With DFT (r2SCAN), we obtain for ScThTe$_2$ (P6$_3$/mmc) a formation energy from the elements of -1.3 eV per atom.

With DFT (r2SCAN), we obtain for La$_2$Cr$_3$O$_9$ (C2/m) a formation energy from the elements of -2.7 eV per atom.

With PET-OMat, quasi-harmonic to first order (on a structure that the potential relaxed and DFT didn't), we obtain for Zr4AsTe3 (P-6m2) an average linear thermal expansion coefficient at room temperature (machine-learning potential) of 8.9 ppm/°C, a linear thermal expansivity α averaged over 300–1000 K with a machine-learned force field of 9.2 ppm/°C, a MLIP-predicted mode-averaged Gruneisen parameter at room temperature of 1.49, an axial thermal expansivity along a at room temperature using a machine-learned force field of 8.0 ppm/°C, a MLIP-predicted axial thermal expansion coefficient α$_b$ at room temperature of 8.0 ppm/°C and a thermal expansion coefficient along the c axis at room temperature from a machine-learned potential of 10.7 ppm/°C.

Calculations on MnFe$_2$CoB$_4$ (Imm2) with DFT (r2SCAN) yield a formation energy from the elements of -0.3 eV per atom.

With G₀W₀@r2SCAN, before the exciton, we obtain for Na7NbSiSe8 (P-4) a calculated QP gap E$_g$ (G₀W₀, no e–h interaction) of 3.33 eV.

Calculations on LaYMg4Si4 (P4/mmm) (no spin) with DFT (r2SCAN) yield a crystallographic density D$_x$ of 3.47 g cm⁻³, an atomisation energy per atom of 3.83 eV per atom and a total DOS at the Fermi energy of 0.31 per eV per atom.

With r2SCAN+rVV10, we obtain for Ca$_2$Mg(BO$_3$)$_2$ (C2/m) a compression modulus of 128 GPa.

With DFT (r2SCAN), we obtain for HfNiP (Pnma) a calculated energy gap of 0.0 eV.

With r2SCAN+U+rVV10, we obtain for KCoCl3 (Pnma) a formation energy from the elements of -1.5 eV per atom.

Calculations on NaSmO2 (I41/amd) with hybrid DFT (HSE06) yield a crystallographic density D$_x$ of 5.80 g cm⁻³ and an energy relative to the most stable decomposition products of -102 meV per atom.

With r2SCAN+U, we obtain for SrMnCl$_5$ (Pmmm) a calculated energy gap of 1.1 eV.

Calculations on AgNiF$_5$ (C2/c) with r2SCAN+U yield a FM stabilisation energy with both spin configurations on a common structure of -9.6 meV per magnetic atom, a Δ(E$_{AFM}$ − E$_{FM}$) per +1% volumetric strain of -0.25 meV per magnetic atom, a FM/AFM ratio of local magnetic moment magnitudes of 1.02, a volume expansion with ferromagnetically aligned spins relative to antiferromagnetically aligned spins of -0.10 %, an absolute change in the FM–AFM energy difference for a 1% volume increase of 0.25 meV per magnetic atom and a magnitude of the critical volume strain for the energy crossover of the two magnetic orderings of 37.4 %.

With DFT (r2SCAN), we obtain for CuIrS$_3$ (Cmc2$_1$) a rigidity modulus of 66 GPa and a Young modulus of 170 GPa.

Experimentally, CsMnCl3 (R-3m) has a volume of 27.94 Å³/atom (diffraction). With r2SCAN+U+rVV10, we obtain for CsMnCl$_3$ (R$\bar{3}$m) a mean atomic volume of 28 Å³ per atom.

Calculations on Cs$_2$Au$_3$As$_2$ (P$\bar{3}$m1) with r2SCAN+rVV10 yield a net spin moment of 0.0 μB/atom.

Calculations on Co9P (P4/m) with DFT-PBE yield a net spin moment of 1.3 μB/atom.